TiWCP [R3m, no. 160] (biaxial ε∥ = +3.6%, (101̄0) plane) was studied in rev-vdW-DF2, where its density of states within about 0.2 eV of the Fermi level equals 0.580 states/eV per atom and its mean Fermi velocity equals 3.564 10⁵ m/s.

Within r²SCAN, WReTe4 [P-6m2] is found to have a density of states within about 0.2 eV of the Fermi level of 0.535 states/eV per atom.

Within vdW-DF2, ZrNbCSi [R3m, no. 160] is found to have a density of states within about 0.2 eV of the Fermi level of 0.672 states/eV per atom and a mean Fermi velocity of 3.572 10⁵ m/s.

Within LDA (VWN), Hf₃ZrC₂N₂ [C2/m, no. 12] is found to have a density of states within about 0.2 eV of the Fermi level of 0.244 states/eV per atom.

Within PBE, Au2In [P63/mmc] (at 10 GPa) is found to have a density of states within about 0.2 eV of the Fermi level of 0.233 states/eV per atom.

Sn₃Ge₅ [P3m1, no. 156] (+0.75% [112̄0] uniaxial strain) was studied in PBEsol, where its density of states within about 0.2 eV of the Fermi level equals 0.156 states/eV per atom, its energy relative to the unstrained cell equals 0.227 meV/atom and its uniaxial stress, positive in tension equals 0.464 GPa.

Within LDA, TiAl3-type TaPd₃ is found to have a density of states within about 0.2 eV of the Fermi level of 0.378 states/eV per atom and a mean Fermi velocity of 5.123 10⁵ m/s.

Within LDA, AgIn [P4/mmm, no. 123] (+3.6% equibiaxial strain in (001), other strain components zero) is found to have a density of states within about 0.2 eV of the Fermi level of 0.361 states/eV per atom, a mean Fermi velocity of 11.56 10⁵ m/s, an energy relative to the unstrained cell of 26.98 meV/atom and a mean in-plane stress, positive in tension of 5.497 GPa.

A nanosheet of SnIn₂Te₄ was studied in r²SCAN, where its density of states within about 0.2 eV of the Fermi level equals 0.214 states/eV per atom.

Within PBE, RuCoH₃ [Cmcm, no. 63] (in the ZrCoH₃ lattice) is found to have a density of states within about 0.2 eV of the Fermi level of 0.655 states/eV per atom, a spin polarisation near the Fermi level of -61.00 % and a largest spin moment on one atom of 1.657 μB.

CuBiO3 [R-3c] (at 6 GPa) was studied in LDA (remark: doubtful), where its density of states within about 0.2 eV of the Fermi level equals 0.294 states/eV per atom.

RuNi3 [Pmmn] (+2.25% shear strain between [001] and [100]) was studied in LDA, where its density of states within about 0.2 eV of the Fermi level equals 1.750 states/eV per atom, its energy relative to the unstrained cell equals 1.292 meV/atom and its shear stress equals 1.657 GPa.

Within r²SCAN, CuO [P6₃mc, no. 186] is found to have a density of states within about 0.2 eV of the Fermi level of 1.087 states/eV per atom and a mean Fermi velocity of 2.368 10⁵ m/s.

Within PBE, fcc Pd is found to have a density of states within about 0.2 eV of the Fermi level of 2.243 states/eV per atom, a mean Fermi velocity of 2.797 10⁵ m/s, a shear modulus (Hill average) of 43.78 GPa, a Young's modulus (Hill average) of 121.0 GPa, an elastic constant C11 of 203.0 GPa and an elastic constant C12 of 153.7 GPa. In experiments on Pd (Fm-3m), the shear modulus is 48 GPa (fcc, 293 K), the Young's modulus is 117 GPa (99.5% purity), the C11 is 234.1 GPa (0 K, low-temperature limit) and the C12 is 176.1 GPa (fcc, 0 K).

GeSb₂S₄ [R3̄m, no. 166] (biaxial ε∥ = -0.5%, (0001) plane) was studied in rVV10, where its density of states within about 0.2 eV of the Fermi level equals 0.416 states/eV per atom, its energy relative to the unstrained cell equals 0.422 meV/atom and its mean in-plane stress, positive in tension equals -0.572 GPa.

La2FeAlO6 [P4/mmm] (at 20 GPa) was studied in vdW-DF-cx, where its density of states within about 0.2 eV of the Fermi level equals 0.261 states/eV per atom and its spin polarisation near the Fermi level equals -62.68 %.